Calculated properties

| compound | space group | case | method | remark | resistivity ρ at 300 K [uOhm cm] | expt. |
|---|---|---|---|---|---|---|
| CaScAs | P4/nmm | - | r2SCAN | doubtful | 79.2 | - |
| NbIr3 | P63/mmc | - | PBEsol | - | 8.3 | - |
| PtRu3 | Pm-3m | in the PtCu3 lattice | PBEsol | - | 4.6 | - |
| TaNb2Si3C6 | P3m1 | - | r2SCAN | - | 113.4 | - |
| SrAuGe3 | I4mm | in the SrAuSn3 lattice | PBEsol | doubtful | 97.4 | - |
| ordered Ta0.5Nb0.5N | P31m | - | PBEsol | - | 18.1 | - |
| tetragonal GeP | - | - | r2SCAN | - | 6.4 | - |
| CaYTiPt2 | I-4m2 | - | PBEsol | - | 60.4 | - |
| Ru2NiAl3 | Cmmm | in the Ru2PtAl3 lattice | r2SCAN | - | 5.7 | - |
| MoZr3Nb2N6 | P-6m2 | - | PBEsol | - | 58.3 | - |
| Nb4InC2O | P-6m2 | - | PBEsol | - | 36.3 | - |
| Sc2Zn | I4/mmm | in the Hf2Zn lattice | PBEsol | - | 98.1 | - |
| Sc2Ru3Ga | Cmmm | - | r2SCAN | - | 18.0 | - |
| InZrPd2 | P4/mmm | - | PBEsol | - | 67.5 | - |
| LaCdZnAl2 | I-4m2 | - | PBEsol | - | 14.9 | - |
| NbSiAs | P4/nmm | (110) biaxial strain, ε = -1% | r2SCAN | - | 38.2 | unstrained NbSiAs (P4/nmm): resistivity 410 μΩ cm (300 K) |